Sr2SnBi2 [Immm] by GGA-PBEsol → volume 33.6 Å^3/atom
MnSnF6 [R-3] by HSE → optical birefringence at a wavelength of 193 nm based on the HSE06 electronic structure 0.018, refractive index n at 193 nm from the HSE06 band structure 1.32
cubic Laves phase ScNi2 by r²SCAN → formation energy from the elements -0.49 eV atom⁻¹; vs lab value: formation enthalpy = -129 kJ/mol, or -0.4457 eV/atom (powder, direct synthesis calorimetry)
Ti3Ni4Al2 [P-3m1] by r²SCAN → ρ 6.16 g/cm^3, formation energy ΔE_cp relative to the most competing phases 26 meV/atom, cohesive energy E_c 4.98 eV atom⁻¹, DOS at the Fermi level 0.80 per eV per atom
CaGa(010) [Cmcm] by r²SCAN+rVV10 → workfunction 2.79 eV
YFeTeO6 [P-31c], temperature: 300, mass of: Y, mass: 138.9 by Boltzmann equation in PET-OMat, on a structure that the potential relaxed and DFT didn't, with Y's mass set to 138.9 → average lattice thermal conductivity at 300 K from the Boltzmann transport equation (machine-learned potential, mass of one element changed) 7.62 W/m·K, κ_L along the highest-κ_L direction with one element's mass modified (BTE, MLIP, 300 K) 7.81 W/m·K, lattice thermal conductivity along the least conductive direction at 300 K (BTE, machine-learned potential, atomic mass of one element changed) 7.24 W/m·K, κ_L,max/κ_L,min at 300 K with the mass of one element altered (MLIP, BTE) 1.08, average isotopically pure lattice thermal conductivity at 300 K (BTE, machine-learning potential, atomic mass of one element changed) 7.66 W/m·K, mean frequency-normalised phonon broadening at 300 K from Boltzmann transport using an ML force field with one element's atomic mass artificially changed 1.29 %
CeHf3O8 [P1] by HSE → calculated direct gap E_g^dir 3.73 eV
AlSnF5 [Immm] by DD-RSH-CAM with spin-orbit coupling → calculated band gap E_g 7.03 eV
In2GeS4 [C2/m] by DD-r²SCANH with spin-orbit coupling → offset of the lowest direct gap above the band gap computed with DD-r²SCANH 0.58 eV
lithium aluminum selenide [Pna2_1] by AMSET without the carriers' screening of phonons (r²SCAN's bands fitted to HSE06's, with spin-orbit coupling) → electron mobility at 600 K (AMSET) 41 cm² V⁻¹ s⁻¹, peak n-type thermoelectric power factor S²σ at 600 K from AMSET 6.7 μW/(cm K²), AMSET thermopower at n = 10¹⁹ cm⁻³ and T = 600 K -262 μV K⁻¹, peak n-type ZT at 600 K with an assumed lattice thermal conductivity 0.24, second-best-axis μ_n at 600 K computed with AMSET 39 cm² V⁻¹ s⁻¹, intrinsic electron–polar-phonon scattering rate at 600 K 111.7 per ps
Mg8ZnN6 [P6_3/mcm] by r²SCAN → ρ 3.07 g/cm^3, formation energy ΔE_cp relative to the most competing phases 51 meV/atom, cohesive energy E_c 3.71 eV atom⁻¹
cobalt monoboride [Pnma] by Meep, on r²SCAN → extinction ratio of the wire grid at 365 nm 22.0 dB, WGP transmittance at 365 nm 66 %
fluorite-type PtSn2 [Fm-3m] by r²SCAN → magnetic moment per atom 0.00 μ_B/atom
Mg2HgCdS4 [I-42m] by Boltzmann equation in r²SCAN+rVV10 → r2SCAN BTE coherent share of κ_lat at 300 K 4.42 %, lattice thermal conductivity anisotropy κ_max/κ_min at 300 K (dispersion-corrected r2SCAN) 2.28, minimum over directions of the lattice thermal conductivity (LTC) at 300 K using r²SCAN with a dispersion correction 1.90 W/m·K, r2SCAN+vdW average phonon linewidth-to-frequency ratio at 300 K 2.3 %, BTE-calculated mean phonon thermal conductivity κ_ph at 300 K using the r²SCAN functional 3.52 W/m·K
Zr2Zn(213) [I4/mmm] by r²SCAN+rVV10 → workfunction 3.85 eV
Hf4ZrN5 [R3m] by r²SCAN → volume 11.7 Å^3/atom
ScGa(BO3)2 [R-3] by HSE → formation energy from the elements -2.70 eV atom⁻¹
Ca5Ge3O11 [P-1], (100) surface by r²SCAN → γ_surf 0.83 J/m2
Mn2RhGe3 [Cmmm] by r²SCAN → volume 16.0 Å^3/atom
Zn8Te7S [F-43m], wavelength: 589 by HSE06 with independent particles → ε_∞ (HSE06-IPA) 6.81
AgCuCdSiSe4(010) [Pc] by r²SCAN → VBM depth below vacuum 5.22 eV
Sc3PbS(131) [Cmcm] by r²SCAN → γ_surf 1.03 J/m2
Cu3AsSe4 [Pmn2_1] by r²SCAN+rVV10 → volume 21.1 Å^3/atom
TiCuSn(11-24) [P6_3mc] by r²SCAN+rVV10 → γ_surf 1.59 J/m2
chalcopyrite NaPN2 by r²SCAN → optical dielectric constant calculated with r2SCAN 3.78
SrSn3S4 [P4/mmm] by r²SCAN+rVV10 → magnetic moment per atom 0.00 μ_B/atom
InGaSnO5 [P2/m] by r²SCAN → magnetic moment per atom 0.00 μ_B/atom
TaNi4Al3 [P4/mmm] by r²SCAN+rVV10 → formation energy from the elements -0.53 eV atom⁻¹
strontium diazenide [I4/mmm] by r²SCAN → formation energy from the elements -0.65 eV atom⁻¹
GdRh2 [Fd-3m] by Meep, on r²SCAN → extinction ratio of the wire grid at 365 nm 29.7 dB, WGP transmittance at 365 nm 67 %
Na2Mg(CO3)2 [R-3] by HSE → volume 10.5 Å^3/atom; vs lab value: volume = 10.54 Å³/atom (diffraction)
antiperovskite Co3SnC [Pm-3m] by OFR2 → formation energy from the elements 0.02 eV atom⁻¹